With HSE06 hybrid DFT, we obtain for Zr4PtCu (space group I422) (under biaxial strain of +2% in the (100) plane, other dimensions fixed) an average DOS within approximately ±0.2 eV of the Fermi level of 0.674 states/eV per atom.
Calculations on wurtzite-derived Mg2PN3 with HSE06 hybrid DFT yield an a-axis lattice constant of 9.701 Å, a b of 5.641 Å, a length of lattice vector c of 4.693 Å, a density of 3.145 g/cm^3, a mean nearest-neighbour (NN) spacing of 1.774 Å and a shortest Mg–neighbor distance in the first coordination shell of 2.069 Å. Experiment gives it a = 9.759, b = 5.635, c = 4.743 Å (diffraction, on the paper's own axes).
With SCAN, we obtain for Ta8W (space group I4/mmm) an average DOS within approximately ±0.2 eV of the Fermi level of 1.202 states/eV per atom.
With HSE06+D3, we obtain for CFN (space group Pmmn) an electron effective mass m* of 0.72 mₑ.
Calculations on HfVS3Se (space group Pm) with HSE06 hybrid DFT yield a maximum local spin moment of 1.127 μB.
Calculations on Ti3Se4 (space group C2/m) (under 2 GPa) with DFT (PBEsol) yield an average DOS within approximately ±0.2 eV of the Fermi level of 0.796 states/eV per atom.
Calculations on Mn4Se3S (space group P-43m) with DFT (PBEsol) (remark: not the ground state) yield a K0 of 37 GPa.
With HSE06 hybrid DFT, we obtain for AgCuHgGeS4 (space group I-4) (ε_[100] = -1%, uniaxial) a calculated band gap of 1.15 eV.
Calculations on Lu2Ir5B4 (space group Fmmm) with DFT (PBEsol) yield a ΘD (elastic) of 388.0 K.
Calculations on Ag3Au3O4 (space group R-3m) (ε_[0001] = +2.4%, uniaxial) with r2SCAN meta-GGA yield a V/N of 16.8 Å^3/atom.
Calculations on C4H8N2O3 (space group P21) (under 2 GPa) with r²SCAN+D3(BJ) yield a directional harmonic mean hole mass ⟨1/mh*⟩⁻¹ of 2.177 mₑ.
Calculations on V2FeNi5 (space group Cmmm) (fixed V2FePt5 cell) with r2SCAN meta-GGA (remark: doubtful) yield an average DOS within approximately ±0.2 eV of the Fermi level of 0.996 states/eV per atom, a spin polarization P close to the Fermi level of -57.28 % and a maximum local spin moment of 3.171 μB.
With RPA@PBEsol, we obtain for CoCu3Al (space group I4mm) (remark: doubtful: it includes the strain energy of another functional's geometry) a ΔHf of -0.01 eV atom⁻¹.
Calculations on CdInGaGeN4 (space group I-4) (ε_[100] = -1%, uniaxial) with DFT (PBEsol) yield a directional harmonic mean hole mass ⟨1/mh*⟩⁻¹ of 0.214 mₑ, an energy relative to the unstrained structure of 0.547 meV atom⁻¹ and a σ (uniaxial, tension positive) of -1.259 GPa.
Calculations on PtSSe (space group P63mc) (on the lattice of HfSSe) with SCAN yield a calculated min. direct gap of 1.353 eV.
With PET-OMat-S (machine-learned potential), we obtain for TiNi4Pt5 (space group P4/mmm) a lowest zone-centre optic mode frequency (negative when imaginary) of 44.01 1/cm.
Calculations on PbZrO3 (space group P21/m) (+1.2% uniaxial strain along [010]) with r2SCAN meta-GGA (remark: doubtful) yield an electron effective mass m* of 0.67 mₑ.
With HSE06 hybrid DFT, we obtain for CsIBr6 (space group P-1) a calculated band gap of 2.66 eV.
With SCAN, we obtain for aluminum tetraoxycarbide (Al4CO4) (space group Cmc21) (ε_[100] = +1%, uniaxial) a V/N of 12.3 Å^3/atom. Experiment gives unstrained Al4CO4 (Cmc21) a volume of 12.46 Å³/atom (diffraction).
Calculations on FeGaO4 (space group I41md) (+0.8% biaxial strain in the (001) plane) with HSE06 hybrid DFT yield a calculated band gap of 0.54 eV.
With r2SCAN meta-GGA, we obtain for GaIn4AsSb4 (space group Cm) a density of 5.573 g/cm^3, a mean nearest-neighbour (NN) spacing of 2.695 Å, an a-axis lattice constant of 14.97 Å, a b of 4.515 Å, a length of lattice vector c of 11.05 Å and a β angle of the conventional unit cell of 119.5 deg.
Calculations on SrTiSb (space group I4/mmm) with SevenNet-l3i5 (machine-learned potential) (remark: doubtful: it relaxed to a cell whose proportions differ from the given one's by over 8%) yield a V/N of 30.4 Å^3/atom.
With r2SCAN meta-GGA, we obtain for W2Co3PtNi2 (space group Pmm2) a first-shell Co bond distance (max.) of 2.794 Å.
With r2SCAN meta-GGA, we obtain for K2PdCu2Cl8 (space group C2/m) a lowest zone-centre optic mode frequency (negative when imaginary) of -83.64 1/cm.